Computed values

DFT (PBEsol) predicts that a two-dimensional structure of hafnium zirconium selenide (HfZrSe4) has a lowest q = 0 optical phonon frequency ν_opt (minus sign if imaginary) of 53.82 1/cm. DFT (PBEsol) gives orthorhombic Fe4PtPdNi2 intermetallic in No. 25 (-1.5% biaxial strain in the (100) plane) a volume of 12.0 Å³ per atom. DFT (r2SCAN) gives ZrTiNb4Si12 in P2 a density of states N(E) averaged over approximately EF ± 0.4 eV of 0.256 states/eV per atom. PET-OMAD-S (machine-learned potential) gives high quartz (SiO2) (+1.5% uniaxial strain along [1-100]) a volume of 13.9 Å³ per atom. In the lab, unstrained SiO2 (P6222) shows a volume of 13.23 Å³/atom (diffraction). DFT (PBE) predicts that rhombohedral Gd2SeP in No. 166 (+0.5% biaxial strain in the (0001) plane) has a total magnetic moment per atom of 0.00 μ_B/atom. HSE06@PBE predicts that MgZn2O3 in Cmc21 (+4.5% shear strain between [010] and [100]) has a computed band-gap energy of 3.53 eV. As measured, MgZn2O3 (alloy, P63mc) has a band gap of 3.99 eV (film, optical transmission). rVV10 predicts that GeBi2Sb2Se7 in P3m1 has a volume of 28.1 Å³ per atom. DFT (PBE) gives TaNbNi6 in Pmm2 (+1.5% biaxial strain in the (100) plane, other dimensions held) a density of states N(E) averaged over approximately EF ± 0.2 eV of 0.670 states/eV per atom, an energy relative to the unstrained structure of 7.990 meV per atom and a ⟨σ∥⟩ (tension positive) of 6.919 GPa. DFT (PBE) gives Co2IrNiAs2 in P-62m (+1% biaxial strain in the (0001) plane) a lattice strain Δd/d0 of the (0001) planes of -1.935 %. rSCAN gives tetragonal sodium strontium arsenide (Na5Sr2As3) in No. 139 (remark: doubtful: it includes the strain energy of another functional's geometry) an enthalpy of formation of -0.73 eV/atom. MACE-MPA-0 (machine-learned potential) gives cubic rubidium lithium titanium oxide (RbLiTi4O8) in No. 216 a volume of 12.5 Å³ per atom. LAK predicts that simple cubic Sb has a volume of 31.7 Å³ per atom. Measurements on it find a volume of 31.55 Å³/atom (diffraction). DFT (PBE) predicts that FeNiN in P4/mmm (+1.5% biaxial strain in the (001) plane) has a total magnetic moment per atom of 0.82 μ_B/atom. CHGNet 0.3.0 (machine-learned potential) predicts that hexagonal tungsten phosphide (WP) in No. 187 has a compression modulus of 196 GPa. PW91 predicts that rhombohedral scandium titanium oxide (ScTiO3) in No. 167 has a density of states N(E) averaged over approximately EF ± 0.2 eV of 0.423 states/eV per atom, a spin polarization near the Fermi level of 92.50 % and a highest spin magnetic moment among all atomic sites of 0.769 μ_B. mBJ gives tetragonal Sc2AsPO8 in No. 119 (+1.5% biaxial strain in the (001) plane) a hole conductivity effective mass (directional harmonic mean) of 4.308 m_0. SevenNet-l3i5 (machine-learned potential) predicts that monoclinic ScInSi2O7 in No. 5 (+2.25% shear strain between [010] and [001]) has an energy relative to the unstrained structure of 1.595 meV per atom and a shear stress τ of 1.873 GPa. DFT (r2SCAN) predicts that trigonal Sn4C3Ge in No. 156 (-1.5% biaxial strain in the (11-20) plane) has a computed band-gap energy of 0.00 eV. DFT (PBE) gives hexagonal Co2AgPd intermetallic in No. 187 (+1.6% uniaxial strain along [1-100]) an average Poisson strain of -0.485 %. DFT (PBEsol) predicts that Hg3SeTe2 in C2221 has an energy per atom referenced to the I-4m2 atomic arrangement of -2.742 meV per atom. DFT (PBEsol) predicts that trigonal NiFe2 intermetallic in No. 164 (on the lattice of NiAl2) has a density of states N(E) averaged over approximately EF ± 0.2 eV of 1.272 states/eV per atom, an average Fermi velocity of 2.293 10⁵ m/s, a spin polarization near the Fermi level of -74.50 % and a highest spin magnetic moment among all atomic sites of 2.839 μ_B. DFT (PBEsol) predicts that orthorhombic strontium bismuth tantalum oxide (Sr2BiTaO6) in No. 38 (+1% biaxial strain in the (010) plane) has a longest Bi bond length in the first coordination shell of 2.370 Å and a lattice strain Δd/d0 of the (010) planes of -0.882 %. DFT (PBEsol) predicts that orthorhombic In3NPAs in No. 44 has a lowest q = 0 optical phonon frequency ν_opt (minus sign if imaginary) of 45.39 1/cm. PET-MAD-S 1.6 (machine-learned potential) gives beta-PbO2 in P42/mnm (remark: without LO-TO splitting) a highest Γ-point phonon frequency of 637 1/cm. Experimentally, it has a highest zone-centre phonon of 653 cm⁻¹ (Raman). GFN1-xTB (tight binding) predicts that trigonal titanium sulfide (TiS2) in No. 164 (remark: doubtful: it relaxed to a cell whose proportions differ from the given one's by over 8%) has a volume of 17.3 Å³ per atom. Measurements on it find a volume of 19.14 Å³/atom (diffraction). PBE+D3(BJ) gives hexagonal tungsten molybdenum selenide (WMoSe4) in No. 187 (+1% biaxial strain in the (0001) plane) (remark: doubtful) a static dielectric constant of 14.1. PET-OMat-S (machine-learned potential) gives monoclinic cadmium mercury sulfide (CdHg5S6) in No. 5 (remark: without LO-TO splitting) a highest Γ-point phonon frequency of 339 1/cm. PET-OMat-S (machine-learned potential) gives monoclinic ruthenium cobalt nickel silicide (RuCo3NiSi10) in No. 8 a compression modulus of 157 GPa. HSE06@PBE gives monoclinic Li2H2SeO5 in No. 4 a computed band-gap energy of 6.24 eV. PBE+U gives CaAgNiF6 in P-31c a lattice parameter a of 5.522 Å and a c lattice constant of 9.739 Å. PET-OMat-S (machine-learned potential) predicts that rhombohedral Y2CN in No. 166 has a Hill shear modulus of 73.63 GPa, a Hill-averaged Young's modulus of 186.0 GPa, a C11 of 219.5 GPa, a C12 of 94.34 GPa, a C13 of 78.59 GPa and a C33 of 235.0 GPa. PBE+D3(BJ) predicts that 1T-SnSe2 in P-3m1 (at 1 GPa) has a lowest q = 0 optical phonon frequency ν_opt (minus sign if imaginary) of 129.5 1/cm.